{"compound": "TaTe₅", "space_group": "Cmcm", "system": "nanosheet, 2-layer slab", "method": "r2SCAN+D3(BJ)", "cleavage energy [J/m^2]": 0.35}
{"compound": "La₄NP₂Sb", "space_group": "Cmcm", "method": "MACE-MPA-0 (machine-learned potential)", "shear modulus (VRH average) [GPa]": 32.59, "VRH Young's modulus [GPa]": 82.66, "largest normal-mode wavenumber at the simulation cell's Brillouin-zone center [cm⁻¹]": 394.7, "Poisson's ratio (Hill)": 0.268, "longitudinal wave speed cL in a polycrystal [km s⁻¹]": 4.318, "isotropic aggregate VS [km s⁻¹]": 2.431}
{"compound": "CsRbPdSe₂", "space_group": "Imm2", "system": "neutral Rb vacancy (V_Rb), 35-atom cell, μi = μi(pure element)", "method": "HSE06", "remark": "doubtful: it includes the strain energy of another functional's geometry", "formation energy [eV]": 2.60}
{"compound": "CoPt₅", "system": "thin film exposing the (110) face, approx. thickness: 8 Å, orientation: {100} (parent cubic basis), substitution: Ni for outermost Co", "method": "PBEsol", "DOS within ~0.2 eV of EF [states/eV per atom]": 1.462, "spin polarization near the Fermi level [%]": -13.80, "largest local spin magnetic moment μ_spin [μB]": 2.063}
{"compound": "Ba3FeRuO8", "space_group": "R3m", "method": "WC", "remark": "doubtful: the average over energy may be far from the value at the Fermi level itself, and can even change the other way", "DOS within ~0.4 eV of EF [states/eV per atom]": 0.465}
{"compound": "AlGa₃NPAs₂", "space_group": "Cm", "method": "GFN1-xTB (tight binding)", "V/N [Å³ per atom]": 19.8}
{"compound": "Ag₂V₃S₆Se", "space_group": "P6̄2m", "system": "(101̄0) surface, thickness t = 4.7 Å", "method": "PBEsol+DMFT", "long-time d-shell moment in the paramagnet (maximum over sites) [μB]": 0.465, "highest instantaneous on-site magnetic moment of the d electrons [μB]": 1.835, "quasiparticle mass enhancement factor m*/mb": 1.298}
{"compound": "Fe₄Pd₃Ni", "space_group": "C2/m", "method": "r2SCAN", "lattice constant a [Å]": 17.34, "unit-cell edge length b [Å]": 2.747, "unit cell dimension c [Å]": 4.425, "density [g/cc]": 9.510, "average nearest-neighbor distance [Å]": 2.545, "∠(a, c) of the conventional cell [°]": 94.96}
{"compound": "Hg₂GeSiAs₄", "space_group": "I4̄", "method": "HSE06", "theoretical energy gap between occupied and unoccupied states [eV]": 0.017}
{"compound": "LaAg₅Zn₇", "space_group": "C2", "method": "SG4", "remark": "doubtful: it includes the strain energy of another functional's geometry", "ΔHf [eV/atom]": -0.11}
{"compound": "AgNiO₂", "space_group": "C2/m", "experiment": "AgNiO2 (R-3m): volume = 11.45 Å³/atom (diffraction)", "method": "r2SCAN", "V/N [Å³ per atom]": 11.4}
{"compound": "beta-ZrSi", "space_group": "Cmcm", "system": "Ni substituting for Si (Ni_Si), 1/12 substitution", "method": "r2SCAN+rVV10", "DOS within ~0.4 eV of EF [states/eV per atom]": 0.417}
{"compound": "Ca₄LaSe₅", "space_group": "I4/mmm", "system": "(001) surface, thickness t = 14.8 Å", "method": "r2SCAN", "E_vac − EF [eV]": 2.53}
{"compound": "YbCoIn5", "space_group": "P4/mmm", "method": "r2SCAN", "remark": "doubtful: the average over energy may be far from the value at the Fermi level itself, and can even change the other way", "DOS within ~0.4 eV of EF [states/eV per atom]": 1.399}
{"compound": "BaGa₂Ge₂", "space_group": "I4/mmm", "system": "(100) surface, thickness t = 8.9 Å", "method": "r2SCAN+D3(BJ)-ATM", "DOS within ~0.2 eV of EF [states/eV per atom]": 0.366}
{"compound": "Ga₂SiO₅", "space_group": "Cmcm", "method": "r2SCAN", "remark": "doubtful: two programs disagree under PBEsol", "hole effective mass mh* harmonically averaged over directions [m_e]": 1.501}
{"compound": "CoNi₂Au₃Sn₆", "space_group": "C2/m", "method": "PBEsol", "DOS within ~0.4 eV of EF [states/eV per atom]": 0.484, "shear modulus (VRH average) [GPa]": 46.88, "VRH Young's modulus [GPa]": 124.0, "Poisson's ratio (Hill)": 0.322}
{"compound": "VIrO₅", "space_group": "C2/c", "system": "neutral Ir vacancy (Vac_Ir), 28-atom supercell", "method": "vdW-DF", "DOS within ~0.4 eV of EF [states/eV per atom]": 0.440, "total spin moment per cell [μB]": 0.091, "largest local spin magnetic moment μ_spin [μB]": 0.043}
{"compound": "TaCo₂Ni", "space_group": "R3̄m", "method": "MACE-MPA-0 (machine-learned potential)", "shear modulus (VRH average) [GPa]": 117.3, "VRH Young's modulus [GPa]": 304.6, "C11 [GPa]": 429.2, "C12 [GPa]": 181.7, "C13 [GPa]": 158.7, "C33 [GPa]": 415.8}
{"compound": "LaTeSe2O", "space_group": "P4/nmm", "method": "HSE06", "remark": "doubtful: it includes the strain energy of another functional's geometry", "ΔHf [eV/atom]": -1.66}
{"compound": "Pt₅Se₇Te₃", "space_group": "P3m1", "system": "neutral Pt vacancy (V_Pt) (site 1 of 5), 45-atom cell, μi = μi(pure element)", "method": "r2SCAN+D3(BJ)", "remark": "doubtful", "formation energy [eV]": 2.11}
{"compound": "MgCdZn₂O₄", "space_group": "I4̄2m", "method": "M06", "theoretical widest band gap in the vicinity of the Fermi level [eV]": 3.181, "theoretical energy gap between occupied and unoccupied states [eV]": 3.181}
{"compound": "MgCdZnS₃", "space_group": "Cm", "system": "neutral S vacancy (V_S) (next to 1 Cd, 2 Mg and 1 Zn), 36-atom supercell", "method": "r2SCAN", "avg. 1NN radial relaxation around the defect (+ outward, − inward) [Å]": -0.269, "maximum host-atom displacement Δr_max [Å]": 0.797}
{"compound": "YPdAs", "space_group": "Pnma", "system": "(100) surface, thickness t = 13.9 Å", "method": "PBEsol", "E_vac − EF [eV]": 2.59}